[DFT-PBE] alpha-calcium dihydride, (010)-oriented surface, 7.1 Å film: ionization energy = 4.38 eV
[DFT-r2SCAN] In2PAs in P213, no. 198: cell length a = 7.350 Å, D_calc = 5.614 g/cm³, nearest-neighbor distance averaged over all atoms = 2.570 Å, shortest nearest-neighbor distance = 2.529 Å
[PET-MAD-S 1.6 (machine-learned potential)] RuCuAl4 in R-3m, no. 166: formation enthalpy = -0.29 eV atom⁻¹
[DFT-PBE] GaAlBi2 in P-4m2, no. 115, neutral v_{Ga}, 32-atom cell: mean outward relaxation of the nearest neighbours around the defect = -0.374 Å, largest host-atom relaxation distance = 0.374 Å
[GLLB-SC] Cd3SSeTe in Cm, no. 8 (remark: doubtful): directionally averaged hole effective mass (harmonic mean) = 0.253 m_e
[DFT-PBEsol] ZnCd3O4 in P-43m, no. 215: cell volume per atom = 15.1 Å3/atom
[r2SCAN+rVV10] ThWB4 in Cmmm, no. 65, Fe_{W}, 1 in 4 (remark: doubtful: it includes the strain energy of another functional's geometry): energy of substitution = 0.46 eV
[DFT-PBE] marcasite-type ruthenium ditelluride: cell length a = 5.346 Å, b-axis length = 6.463 Å, unit-cell edge length c = 4.064 Å [experiment: a = 5.292, b = 6.404, c = 4.012 Å (diffraction, on the paper's own axes)]
[DFT-PBEsol] In4Te3 in R-3m, neutral N interstitial, 28-atom cell: density of states within about 0.4 eV of the Fermi energy = 0.397 states/eV per atom
[DFT-PBE] Si4GeC3 in P-43m, N substituting for Ge, 1 in 4: cell length a = 4.605 Å, mean dopant–neighbour distance over the 4 closest atoms = 1.943 Å, relative change in volume per atom = -5.851 %
[MACE-MPA-0 (machine-learned potential)] Pb2TiSnO6 in Fm-3m, no. 225: frequency of the highest optical mode at Γ in the computed cell = 746.4 cm-1
[DFT-PBE] As2Sb2SeTe5 in Cm: calculated largest energy gap near the Fermi level = 0.381 eV, calculated highest occupied to lowest unoccupied eigenvalue gap = 0.381 eV
[DFT-HSE06] Al2NP in R3m, no. 160, (11-20)-oriented surface, 3.5 Å film: EA = 2.91 eV
[MACE-MPA-0 (machine-learned potential)] Ta3Mo2 in Fmmm, no. 69: formation enthalpy = -0.06 eV atom⁻¹
[HSE03] Mg2Zn2Br7Cl, nanosheet: calculated band gap = 4.82 eV
[DFT (LDA)] Hg3Zn3S4Se2 in P3m1, no. 156, Br_{Se} (next to 4 Hg), 1 in 6: calculated highest occupied to lowest unoccupied eigenvalue gap = 0.000 eV
[DFT-r2SCAN] BaCu2As2 in I4/mmm, no. 139, (101)-oriented surface, 3.9 Å film: surface energy σ = 0.65 J m⁻²
[TPSS] InAl4As4Sb in Imm2, no. 44, Ga_{Al} (site 2 of 4), 1 in 12 (remark: doubtful: it includes the strain energy of another functional's geometry): energy of substitution = 0.17 eV
[revTPSS] MgSn5O6 in Pm, no. 6, nanosheet, 1 layer (remark: doubtful): EA = 2.18 eV
[DFT-PBE] Mg6Zn6S5ClSe6 in P3m1, no. 156, middle pair (remark: doubtful): binding energy Eb of the defect pair (negative for attraction) = -0.044 eV
[PBEsol+D3(BJ)] Ga2AlN3 in P3m1, no. 156, neutral v_{Ga} (site 1 of 4), 48-atom cell, from the pure elements (remark: doubtful: it includes the strain energy of another functional's geometry): formation energy E_f = 7.87 eV
[DFT-PBE] CoAuCuIn in F-43m, no. 216, Al_{Au}, 25% Al: density of states within about 0.4 eV of the Fermi energy = 0.676 states/eV per atom, net magnetic moment of the simulation cell (spin only) = 1.886 μ_B
[PW91] AuCuSn2 in Imm2, no. 44, (010)-oriented surface, 16.0 Å film: density of states within about 0.2 eV of the Fermi energy = 0.451 states/eV per atom
[DFT-PBE] wurtzite CuCl in P63mc, (11-20) surface, 7.4 Å film: calculated band gap = 1.40 eV [experiment: bulk CuCl (γ, F-43m): band gap 3.39 eV]
[DFT-r2SCAN] titanium(II) selenide (TiSe) in Pnma, no. 62: formation enthalpy = -1.27 eV atom⁻¹ [experiment: TiSe (phase not stated): formation enthalpy -222 kJ/mol (298.15 K, provisional value, uncertainty 42 kJ/mol, phase homogeneity range uncertain, calorimetry)]
[DFT-PBEsol] InAl2P2As in P3m1, no. 156, neutral As_{P} (next to 3 Al and 1 In), 24-atom cell: mean outward relaxation of the nearest neighbours around the defect = 0.056 Å, largest host-atom relaxation distance = 0.077 Å
[DFT (LDA)] cuprous iodide (CuI) in P4/nmm, no. 129, nanosheet, 5 layers: EA = 2.86 eV [experiment: CuI (F-43m): electron affinity 3 eV]
[DFT (LDA)] Ti2P in P-62m, no. 189: density of states within about 0.4 eV of the Fermi energy = 0.763 states/eV per atom
[DFT (LDA)] molybdenum mononitride (MoN) in P63/mmc, no. 194, (11-20)-oriented surface, 5.6 Å film: density of states within about 0.2 eV of the Fermi energy = 0.575 states/eV per atom
[DFT-PBE] InGaAl3P2As3 in Cm, no. 8: directionally averaged hole effective mass (harmonic mean) = 0.204 m_e, Ga2Al3P2As3–In2Al3P2As3 mixing energy (Cm endmembers as reference) = 0.356 meV/atom
[DFT-PBEsol] CaPdBr6 in R-3, no. 148, Ir_{Pd}, 1 in 4: net magnetic moment of the simulation cell (spin only) = 0.998 μ_B, maximum atom-resolved spin moment = 0.431 μ_B
[DFT-PBEsol] Fe2Co4Ni, (100) film, about 10 Å thick (on the ordered crystal's own axes): magnetization M = 1.79 Bohr magnetons per atom